Calculations on cobalt substituting for gallium (4-fold site) in Ga2Ca2O5 in Ima2 (dopant: Co, 25%) with SCAN yield a computed largest gap near EF of 1.299 eV and a computed energy separation between the highest filled and lowest empty states of 1.299 eV.
With r²SCAN, we obtain for a neutral vacancy on the cadmium sublattice (site 1 of 3) in ordered Cd0.5Hg0.5Te in Pm (24-atom host supercell) a computed largest gap near EF of 0.386 eV and a computed energy separation between the highest filled and lowest empty states of 0.000 eV.
Calculations on yttrium substituting for calcium in Ca2B2SiO7 in P-421m (1 of 8 replaced) with DD-r2SCANH yield a computed largest gap near EF of 6.830 eV, a computed energy separation between the highest filled and lowest empty states of 2.391 eV, a total magnetization of the cell of 1 μ_B and a largest local magnetic moment (spin contribution) of 0.298 μ_B.
With PBEsol, we obtain for Li substituting for Pb in rock-salt PbTe in Fm-3m (1 in 16) a computed largest gap near EF of 0.572 eV and a computed energy separation between the highest filled and lowest empty states of 0.000 eV. As measured, undoped PbTe (rock salt, Fm-3m) has a band gap of 0.32 eV (300 K, earlier experiment).
With GW (G0W0 from r2SCAN), we obtain for V substituting for Al in wurtzite AlN in P63mc (1 in 36) (remark: doubtful) a computed largest gap near EF of 2.985 eV. Measurements on undoped AlN (adamantine, P63mc) find a band gap of 6.2 eV (300 K).
With evGW0@r2SCAN, we obtain for a neutral Mo vacancy in TlAlMo2O8 in P-3m1 (36-atom cell) a computed largest gap near EF of 3.516 eV and a computed energy separation between the highest filled and lowest empty states of 3.516 eV.
Calculations on platinum substituting for lithium in RuLi2Na2O4 in C2/m (1 of 6 replaced) with HSE06 (remark: not the ground state; doubtful) yield a computed largest gap near EF of 0.922 eV.
With HSE06, we obtain for bromine substituting for tellurium (2-fold site) in Al5Sb3Te3 in Pm (1 of 9 replaced) a computed largest gap near EF of 1.639 eV and a computed energy separation between the highest filled and lowest empty states of 0.000 eV.
Calculations on a neutral vacancy on the sulfur sublattice (site 2 of 2) in ordered Hg0.2Zn0.8S0.4Te0.6 in R3m (40-atom host supercell) with HSE06 yield a computed largest gap near EF of 0.756 eV and a computed energy separation between the highest filled and lowest empty states of 0.756 eV.
Calculations on AgBi2S3F in P21/m with vdW-DF3-opt2 yield a computed largest gap near EF of 0.540 eV and a computed energy separation between the highest filled and lowest empty states of 0.540 eV.
Calculations on alpha-V2O5 in Pmmn with DSH yield a computed largest gap near EF of 4.209 eV and a computed energy separation between the highest filled and lowest empty states of 4.209 eV. As measured, V2O5 (Pmmn) has a band gap of 2.3 eV.
Calculations on a neutral As vacancy in KNa2Au3As2 in R-3m (32-atom cell) with HSE06 (remark: doubtful: the moment doesn't fit the electron count, so bands are partly filled on this k-mesh) yield a computed largest gap near EF of 0.671 eV, a computed energy separation between the highest filled and lowest empty states of 0.000 eV, a total magnetization of the cell of 0.750 μ_B and a largest local magnetic moment (spin contribution) of 0.020 μ_B.
With HSE06+D3, we obtain for antimony substituting for sulfur in SO3 in P21/c (dopant: Sb, 25%) (remark: doubtful) a computed largest gap near EF of 2.468 eV.
Calculations on Hf2TiO6 in P42/mnm with mBJ yield a computed largest gap near EF of 3.666 eV and a computed energy separation between the highest filled and lowest empty states of 3.666 eV.
Calculations on silver substituting for magnesium in SnIn2MgAs4 in I-42m (1 of 5 replaced) with HSE06 yield a computed largest gap near EF of 0.635 eV and a computed energy separation between the highest filled and lowest empty states of 0.000 eV.
With r2SCANh, we obtain for iron substituting for vanadium (10-fold site) in V3SrO7 in Pmmn (dopant: Fe, 8.33%) a computed largest gap near EF of 1.305 eV, a computed energy separation between the highest filled and lowest empty states of 1.305 eV, a total magnetization of the cell of 15 μ_B and a largest local magnetic moment (spin contribution) of 3.973 μ_B.
With AM05, we obtain for 24R-SiC a computed largest gap near EF of 1.583 eV and a computed energy separation between the highest filled and lowest empty states of 1.583 eV. As measured, it has a band gap of 2.73 eV (24R, indirect, exciton energy gap (exciton binding energy not added), low temperature, optical absorption and luminescence).
Calculations on tellurium substituting for sulfur (site 1 of 4) in ordered In0.75Ga0.25S in P2/m (1 of 16 replaced) with N12 yield a computed largest gap near EF of 1.338 eV and a computed energy separation between the highest filled and lowest empty states of 1.338 eV.
Calculations on arsenic substituting for nitrogen (site 3 of 7) in In3Sc4N7 in Imm2 (1 of 14 replaced) with HSE06 yield a computed largest gap near EF of 1.284 eV and a computed energy separation between the highest filled and lowest empty states of 1.284 eV.
With r2SCAN+rVV10, we obtain for lead substituting for bismuth in a sheet of SiBiTe3 (1 of 6 replaced) a computed largest gap near EF of 1.467 eV and a computed energy separation between the highest filled and lowest empty states of 0.000 eV.
Calculations on V substituting for Ge in chalcopyrite CdGeP2 in I-42d (1 in 8) with PBEsol (remark: doubtful) yield a computed largest gap near EF of 0.230 eV. Measurements on undoped CdGeP2 (I-42d) find a band gap of 1.8 eV.
With HSE06, we obtain for a neutral vacancy on the arsenic sublattice in CuNaRbAs in P21/m (32-atom host supercell) a computed largest gap near EF of 1.168 eV and a computed energy separation between the highest filled and lowest empty states of 0.000 eV.
Calculations on zinc substituting for gallium in ordered Ga0.5Al0.5Te in P-6m2 (1 of 8 replaced) with MN15 (remark: doubtful) yield a computed largest gap near EF of 0.686 eV, a total magnetization of the cell of 0.500 μ_B and a largest local magnetic moment (spin contribution) of 0.069 μ_B.
Calculations on a neutral vacancy on the hydrogen sublattice (site 2 of 3) in ordered Rb0.8K0.2H in R-3m (40-atom host supercell) with HSE06 yield a computed largest gap near EF of 2.566 eV, a computed energy separation between the highest filled and lowest empty states of 1.014 eV, a total magnetization of the cell of 1 μ_B and a largest local magnetic moment (spin contribution) of 0.016 μ_B.
With r2SCAN+D3(BJ), we obtain for Ga6In2AsSe7 in P1 (near pair) a computed largest gap near EF of 0.506 eV and a computed energy separation between the highest filled and lowest empty states of 0.384 eV.
Calculations on a neutral S vacancy (site 4 of 5) in Pb3Cd3S5Se in P1 (24-atom cell) with HSE06 yield a computed largest gap near EF of 0.985 eV and a computed energy separation between the highest filled and lowest empty states of 0.985 eV.
Calculations on a neutral O vacancy (2-fold site) in K2Pb2Ge2O7 in P-3 (26-atom cell) with SOGGA yield a computed largest gap near EF of 2.871 eV and a computed energy separation between the highest filled and lowest empty states of 2.871 eV.
Calculations on HgNaCsS2 in Cmme with PBEsol yield a computed largest gap near EF of 2.352 eV and a computed energy separation between the highest filled and lowest empty states of 2.352 eV.
Calculations on Sn substituting for Sc in Sc4AlN5 in I4/m (1 in 12) with r²SCAN yield a computed largest gap near EF of 0.971 eV and a computed energy separation between the highest filled and lowest empty states of 0.000 eV.
With SCAN0, we obtain for neutral antisite phosphorus on the arsenic sublattice in In3P2As in P63mc (36-atom host supercell) a computed largest gap near EF of 1.884 eV and a computed energy separation between the highest filled and lowest empty states of 1.884 eV.
With MVS, we obtain for Se substituting for Te in Cs6OTe2 in P-3 (1 in 6) a computed largest gap near EF of 2.508 eV and a computed energy separation between the highest filled and lowest empty states of 2.508 eV.
Calculations on sulfur substituting for bromine (site 2 of 2) in K2RbSbBr6 in R3 (1 of 18 replaced) with HSE06 yield a computed largest gap near EF of 2.671 eV, a computed energy separation between the highest filled and lowest empty states of 0.907 eV, a total magnetization of the cell of 1 μ_B and a largest local magnetic moment (spin contribution) of 0.172 μ_B.